DFT results

According to r²SCAN+rVV10, a (213)-oriented CuInGe2N4 surface [I-4, no. 82] has a surface formation energy of 2.11 J/m^2.

According to HSEsol, Li2Ti3Pd2CuIn3 [I-4m2, no. 119] has a theoretical direct gap E_g^dir of 0.47 eV, a theoretical band-gap energy (incl. SOC) of 0.34 eV, a mass per unit volume of 7.36 g cm⁻³ and an E_compound − E_competing phases of 64 meV/atom.

At the r²SCAN+rVV10 level, a (001)-oriented AgGe2AsP2 surface [Cmc21, no. 36] (remark: may be polar) shows a surface formation energy of 0.86 J/m^2.

At the r²SCAN level, TiTa3Al3 [P-6m2, no. 187] shows a mass per unit volume of 9.64 g cm⁻³, an E_compound − E_competing phases of 63 meV/atom, a cohesive energy (E_coh) of 5.91 eV atom⁻¹ and a D(E_F) of 0.73 per eV per atom.

In experiments on TlGaTe2 (I4/mcm), the volume is 30.48 Å³/atom (diffraction). According to r²SCAN+rVV10, TlGaTe2 [I4/mcm, no. 140] has a volume of 30.6 A^3/atom.

At the r²SCAN level, YAlH6 [R-3m, no. 166] shows a B_0 of 77 GPa.

According to r²SCAN's bands fitted to HSE06's (with spin-orbit coupling), AgAuSb2Te2 [Cc, no. 9] (temperature: 300, bands: hse06, carriers: holes, doping: 19) has an E_g used (HSE06+SOC) of 0.58 eV.

At the r²SCAN level, MnFe3Ge2 [P21/m, no. 11] shows a theoretical bandgap energy of 0.00 eV.

According to GW (G0W0@r²SCAN), wurtzite MgS [P63mc, no. 186] has a theoretical bandgap energy of 5.60 eV.

At the r²SCAN, averaged at 300 K, over all directions level, Ag2ZnSiO4 [P21/c] shows a mean hole effective mass m_h* of 2.60 m0.

According to r²SCAN+rVV10, a (010)-oriented BaAg2S2 surface [Pnma, no. 62] has an IP of 4.63 eV.

At the r²SCAN level, BeGaNS [P3m1] (temperature: 300, grain: 20) shows a r2SCAN Boltzmann-transport lattice thermal conductivity κ_l along the best-conducting direction at room temperature of 94.66 W/m-K, a κ_L (avg., isotopically pure, 300 K, r2SCAN-BTE) of 80.33 W/m-K, a relative weight of four-phonon processes in the scattering of heat-conducting phonons at room temperature (r2SCAN Boltzmann transport) of 3.7 %, a phonon mean free path at which the normalized cumulative κ_L reaches 0.5 (BTE with r2SCAN, T = 300 K) of 157.5 nm, a r2SCAN-BTE κ_l ∥ a at room temperature of 94.66 W/m-K and a b-axis κ_l at room temperature obtained by solving the BTE with the r²SCAN functional of 94.66 W/m-K.

At the a fit to the RPA's screening (on r²SCAN's bands) level, InSe2 [C2/m, no. 12] shows an inverse screening length μ of 1.21 Å⁻¹.

At the r²SCAN level, Li5Ti4Nb5SiO25 [P1, no. 1] shows a rigidity modulus of 74 GPa and a Young modulus of 191 GPa.

According to vdW-DF-cx, GeSeS [P42mc] has a volume of 23.4 A^3/atom.

At the r²SCAN level, Gd4Al4O11 [Pm] shows a volume of 10.8 A^3/atom.